{"formula": "dolomite-type CaCoC2O6", "xc": "HSEsol", "theoretical largest gap near E_F [eV]": 4.272, "theoretical energy separation between the highest filled and lowest empty states [eV]": 4.272, "highest spin magnetic moment among all atomic sites [Bohr magnetons]": 2.718}
{"formula": "Cd9SnSe8", "sg": "Cm, no. 8", "case": "middle pair", "xc": "r²SCAN+D3(BJ)-ATM", "theoretical largest gap near E_F [eV]": 0.286, "theoretical energy separation between the highest filled and lowest empty states [eV]": 0.286}
{"formula": "Ta2SnO6", "sg": "C2/c", "case": "Nb substituting for Sn, 1 in 4", "xc": "HSE06", "theoretical largest gap near E_F [eV]": 1.878, "theoretical energy separation between the highest filled and lowest empty states [eV]": 1.064, "total spin moment per cell [Bohr magnetons]": 3}
{"formula": "ordered Cd0.25Zn0.75S0.5Te0.5", "sg": "Cm, no. 8", "case": "copper-for-zinc substitution (site 6 of 6), on 1 of 12 sublattice sites", "xc": "HSE06", "theoretical largest gap near E_F [eV]": 1.084, "theoretical energy separation between the highest filled and lowest empty states [eV]": 0.000}
{"formula": "Sr3NiIrO6", "sg": "R-3c", "case": "In substituting for Ni, 1 in 4", "xc": "HSE06", "remark": "doubtful", "theoretical largest gap near E_F [eV]": 1.794, "theoretical energy separation between the highest filled and lowest empty states [eV]": 0.319, "total spin moment per cell [Bohr magnetons]": 3, "highest spin magnetic moment among all atomic sites [Bohr magnetons]": 1.694}
{"formula": "B-type Sc2O3", "xc": "MN15", "theoretical largest gap near E_F [eV]": 7.101, "theoretical energy separation between the highest filled and lowest empty states [eV]": 7.101, "measured": "Sc2O3 (cubic, Ia-3): band gap = 6.0 eV"}
{"formula": "ordered Ga0.25Al0.75P0.75Sb0.25", "sg": "P3m1, no. 156", "xc": "HSE06", "theoretical largest gap near E_F [eV]": 0.620, "theoretical energy separation between the highest filled and lowest empty states [eV]": 0.620}
{"formula": "Mg2Cd5ZnS8", "sg": "Cm", "xc": "HSE06", "theoretical largest gap near E_F [eV]": 2.771, "theoretical energy separation between the highest filled and lowest empty states [eV]": 2.771}
{"formula": "BaSrSbI", "sg": "R3m", "case": "Sn substituting for Sb, 1 in 7", "xc": "mTASK", "theoretical largest gap near E_F [eV]": 1.262, "theoretical energy separation between the highest filled and lowest empty states [eV]": 1.262}
{"formula": "sinoite (Si2N2O)", "case": "cobalt-for-silicon substitution, on 1 of 16 sublattice sites", "xc": "HSE06", "theoretical largest gap near E_F [eV]": 3.075, "theoretical energy separation between the highest filled and lowest empty states [eV]": 1.931, "total spin moment per cell [Bohr magnetons]": 5, "highest spin magnetic moment among all atomic sites [Bohr magnetons]": 3.096}
{"formula": "PNO", "sg": "P32, no. 145", "case": "carbon-for-nitrogen substitution, doped with 16.7% carbon", "xc": "LDA", "theoretical largest gap near E_F [eV]": 3.611, "theoretical energy separation between the highest filled and lowest empty states [eV]": 0.096}
{"formula": "zircon-type LuVO4", "xc": "DD-RSH-CAM", "theoretical largest gap near E_F [eV]": 6.229, "theoretical energy separation between the highest filled and lowest empty states [eV]": 6.229, "measured": "band gap = 3.87 eV (luminescence excitation spectra)"}
{"formula": "ZnTiF6", "sg": "R-3, no. 148", "xc": "LDA", "theoretical largest gap near E_F [eV]": 4.207, "theoretical energy separation between the highest filled and lowest empty states [eV]": 4.207}
{"formula": "NaMg2InSe4", "sg": "I-42m", "case": "Ga substituting for In, 1 in 5", "xc": "HISS", "theoretical largest gap near E_F [eV]": 3.445, "theoretical energy separation between the highest filled and lowest empty states [eV]": 3.445}
{"formula": "rhombohedral Bi2Te3", "sg": "R-3m, no. 166", "case": "scandium-for-bismuth substitution, on 1 of 14 sublattice sites", "xc": "HSE06", "theoretical largest gap near E_F [eV]": 1.207, "theoretical energy separation between the highest filled and lowest empty states [eV]": 1.207, "measured": "undoped Bi2Te3 (trigonal, R-3m): band gap = 0.13 eV"}
{"formula": "fergusonite LaNbO4", "sg": "C2/c, no. 15", "xc": "DD-r²SCANH", "theoretical largest gap near E_F [eV]": 6.385, "theoretical energy separation between the highest filled and lowest empty states [eV]": 6.385, "measured": "band gap = 4.35 eV (monoclinic fergusonite, powder, UV-vis diffuse reflectance)"}
{"formula": "Cd2HgSe2Te", "sg": "Cm, no. 8", "case": "neutral mercury on the cadmium site (next to 2 Se and 2 Te), 36-atom supercell", "xc": "HSE06", "theoretical largest gap near E_F [eV]": 0.679, "theoretical energy separation between the highest filled and lowest empty states [eV]": 0.679}
{"formula": "Mg2Pb2SnS5", "sg": "R3m, no. 160", "xc": "HSE06", "theoretical largest gap near E_F [eV]": 0.772, "theoretical energy separation between the highest filled and lowest empty states [eV]": 0.772}
{"formula": "ordered Cd0.75Zn0.25Te", "sg": "Pm, no. 6", "case": "mercury-for-cadmium substitution (site 1 of 3), on 1 of 12 sublattice sites", "xc": "PBEsol", "theoretical largest gap near E_F [eV]": 0.623, "theoretical energy separation between the highest filled and lowest empty states [eV]": 0.623}
{"formula": "CsScTl2Cl6", "sg": "R3, no. 146", "xc": "HISS", "theoretical largest gap near E_F [eV]": 5.228, "theoretical energy separation between the highest filled and lowest empty states [eV]": 5.228}
{"formula": "ordered Cd0.5Zn0.5S0.5Se0.5", "sg": "P-4m2, no. 115", "case": "mercury-for-zinc substitution (next to 4 S), on 1 of 8 sublattice sites", "xc": "GW (G0W0 from HSE06)", "theoretical largest gap near E_F [eV]": 2.081, "theoretical energy separation between the highest filled and lowest empty states [eV]": 2.081, "measured": "Cd0.5Zn0.5S0.5Se0.5 (wurtzite, P63mc): band gap = 2.43 eV (film, 300 K, optical transmission)"}
{"formula": "Ga6P3As2Sb", "sg": "Pmm2", "case": "neutral Sb-on-P antisite (site 2 of 3), 24-atom cell", "xc": "LAK", "theoretical largest gap near E_F [eV]": 1.397, "theoretical energy separation between the highest filled and lowest empty states [eV]": 1.397}
{"formula": "Sn4PtSe10", "sg": "P-3m1, no. 164", "xc": "r²SCANh+SOC", "theoretical largest gap near E_F [eV]": 0.585, "theoretical energy separation between the highest filled and lowest empty states [eV]": 0.585}
{"formula": "α-CuI2O6", "case": "manganese-for-copper substitution, on 1 of 4 sublattice sites", "xc": "HISS", "remark": "doubtful", "theoretical largest gap near E_F [eV]": 3.212}